First-principles data

Li2CuO2 (Immm) by HSEsol => theoretical band gap 2.84 eV
Ga6SbBi5 (Pmm2), +0.8% uniaxial strain along [100] by PBEsol => volume 31.2 Å³/atom
BaPbHf₂S₆ (P4/mmm) by PBEsol => theoretical smallest direct gap 0.806 eV
GaAl₂As₃ (Imm2), -3.6% uniaxial deformation along [100], cell otherwise fixed by GFN1-xTB (tight binding) => energy relative to the unstrained cell 10.61 meV/atom, uniaxial stress, positive in tension -4.385 GPa
Sc₃InGa₂N₆ (Cm), +1.5% equibiaxial strain in (001), other strain components zero by PBEsol => energy relative to the unstrained cell 6.661 meV/atom, mean in-plane stress, positive in tension 6.300 GPa
W3MoSe8 (Imm2), +1.5% uniaxial strain along [001] by rVV10 (remark: doubtful) => mean electron effective mass 0.61 m_e
TaWAs4 (Cmmm) by PET-OMAD-S (machine-learned potential) => volume 16.1 Å³/atom
MgCdPbGeO₆ (R3) by PET-OMat-S (machine-learned potential) (remark: without LO-TO splitting) => highest zone-center phonon frequency 599 cm-1
Li7TaO6 (R3) by PBE => theoretical smallest direct gap 4.755 eV
PtFe (Pm3̄m) by EAM (force field) (remark: not the ground state) => bulk modulus 246 GPa; vs lab value: PtFe (P4/mmm): bulk modulus = 208.1 GPa (293 K, electromagnetic acoustic resonance)
Sn₄S₇Se (R3m) by mBJ => mean electron effective mass 0.47 m_e
Sc2CS (P3m1) by PBEsol => mean electron effective mass 1.13 m_e
α-tin selenide, +2.4% [001]/[100] shear strain by rVV10 => lowest optical phonon at the zone centre (negative if imaginary) 23.54 cm⁻¹
CsLiCrO₄ (cesium lithium chromate) (F4̄3m) by AM05 => volume 19.2 Å³/atom
RuNi₂Cd (Fm3̄m) by MS2 => net magnetic moment 0.59 μB/atom
Ti₃PtSi₄ (Pm) by PBE => lattice constant a 4.955 Å, lattice constant b 3.731 Å, lattice constant c 6.461 Å, density 6.271 g/cm³, mean distance to the nearest neighbour 2.480 Å, β of the conventional cell 91.18 °
Ta2CrN3 (P-6) by PBE => formation energy -0.78 eV/atom
Ag₂AuSn (Pmmn) by PBEsol => density 12.08 g/cm³, mean distance to the nearest neighbour 2.900 Å, lattice constant a 4.763 Å, lattice constant b 5.851 Å, lattice constant c 5.241 Å, mean distance from the Au site to its 12 nearest neighbours 2.955 Å
In6AsSb5 (P3m1) by SevenNet-0 (machine-learned potential) (remark: without LO-TO splitting) => highest zone-center phonon frequency 182 cm-1
SrPbRu2O6 (I-42m), +1% biaxial strain in the (001) plane by PBE => net magnetic moment 0.35 μB/atom
Al₂AsSb (P4̄m2) by SevenNet-0+D3(BJ) (machine-learned potential) => bulk modulus 62 GPa
Ti₃VB₄ (Pm), ε_biax = +2% in the (001) plane by vdW-DF2 => volume 11.1 Å³/atom
Cu₂InGaO₄ (P3̄m1) by PBE => formation energy -1.17 eV/atom
CdS (cadmium sulfide) (I4̄m2), constrained to the MnS lattice by r²SCAN => hole mass (harmonic mean over directions) 0.350 m_e, highest zone-centre vibration of the computed cell 363.0 cm⁻¹; vs lab value: unstrained CdS (wurtzite, P63mc): hole mass = 0.8 m_e